DFT-PBEsol run on 36H-SiC in P3m1, #156, (0001) plane strained biaxially by -0.5% finished: calculated band-gap energy = 1.70 eV [measured: unstrained SiC (6H, P63mc): band gap = 3.02 eV]
PET-OMat-S (machine-learned potential) run on Mn2Pt3Ni3 in Cm (remark: not the ground state) finished: formation energy per atom = -0.07 eV atom⁻¹
DFT-PBEsol run on Sc2W2BC2 in P1 finished: mean atomic volume = 13.0 Å^3/atom
DFT-HSE06 run on Au2CuPO4 in P1, #1, in the Au2CuAsO4 lattice finished: calculated direct band gap = 1.749 eV
v2-sregTM run on YAu3B2 in P6/mmm, #191 finished: calculated band-gap energy = 0.00 eV
DFT-PBEsol run on Ag3In4 in C2/m, #12 finished: crystal density = 8.184 g/cm^3, average distance from each atom to its closest neighbor = 2.783 Å, a = 7.575 Å, lattice parameter b = 4.449 Å, conventional unit-cell parameter β = 105.1 °, mean distance d_avg of the 8 nearest atoms from the Ag site = 2.831 Å
DFT-r2SCAN run on ZnSnGePAs in P1 finished: a = 3.950 Å, lattice parameter b = 4.811 Å, lattice parameter c = 6.256 Å, crystal density = 5.484 g/cm^3, average distance from each atom to its closest neighbor = 2.453 Å, shortest bond length from Sn to its first coordination sphere = 2.581 Å
SevenNet-l3i5 (machine-learned potential) run on Fe3Pt8 in C2/m, #12 finished: compression modulus = 213 GPa
mBJ run on orthorhombic ZnGeN2 in Pna2_1, #33, +1% [001] uniaxial strain finished: electron band mass = 0.25 m_0
DFT-PBEsol run on ZrCu2Ni2In in P-4m2, #115 finished: formation energy per atom = -0.30 eV atom⁻¹
optB88-vdW run on In2Si2O7 in C2/m, #12, pressure: 10 GPa finished: calculated direct band gap = 3.301 eV
DFT-r2SCAN run on NpBr3 in P63/m finished: mean atomic volume = 30.4 Å^3/atom [measured: volume = 29.73 Å³/atom (diffraction)]
DFT (LDA) run on Br in Cmce, at 1 GPa finished: electron band mass = 0.77 m_0
vdW-DF-cx run on NbZnI4 in C2/m finished: electronic DOS in a window of about ±0.2 eV centered on the Fermi energy = 0.733 states/eV per atom
PBEsol+DMFT run on Hf4ZrVN4 in Cm, #8 finished: max. long-lived d moment (PM state) = 0.462 μ_B, maximum short-time (τ = 0) d-shell moment = 1.902 μ_B, mass enhancement factor = 1.208
DFT (LDA) run on CsSrSb in P6_3/mmc, #194 finished: C33 = 46.77 GPa, C44 = 24.03 GPa, VRH Poisson's ratio = 0.211, polycrystalline longitudinal elastic wave velocity v_l = 3.301 km/s, transverse sound velocity v_t of the polycrystalline aggregate = 1.998 km/s, elastic-constant Debye temperature T_D = 199.3 K
rVV10 run on C6H6In2F2O4 in P-1, #2 finished: electron band mass = 0.98 m_0
PBEsol+D3(BJ) run on AlPS2Se2 in P1, #1 finished: directionally averaged hole effective mass (harmonic mean) = 0.957 m_0
DFT-PBEsol run on Ti3Ni in Pm-3n, #223 finished: electronic DOS in a window of about ±0.2 eV centered on the Fermi energy = 1.338 states/eV per atom
DFT-PBEsol run on CrCo7 in P4/mmm, #123, (001) plane strained biaxially by -3% (remark: doubtful) finished: mean atomic volume = 10.0 Å^3/atom
DFT-PBEsol run on As4Te3 in R-3m, #166, (0001) plane strained biaxially by +0.8% finished: electronic DOS in a window of about ±0.2 eV centered on the Fermi energy = 0.108 states/eV per atom, energy difference ΔE with respect to the unstrained lattice = 1.028 meV/atom, ⟨σ_∥⟩ (tension positive) = 0.830 GPa
DFT-PBEsol run on Cd3Mg3SSe5 in P3m1 finished: crystal density = 4.357 g/cm^3, average distance from each atom to its closest neighbor = 2.571 Å, a = 4.231 Å, lattice parameter c = 20.57 Å, mean distance d_avg of the 4 nearest atoms from the Mg site = 2.559 Å
N12 run on FeSi-type CoSi, (110) plane strained biaxially by +3% finished: mean atomic volume = 11.2 Å^3/atom
DFT-PBEsol run on Sc5CuSe6S2 in R3m, #160 finished: formation energy per atom = -1.54 eV atom⁻¹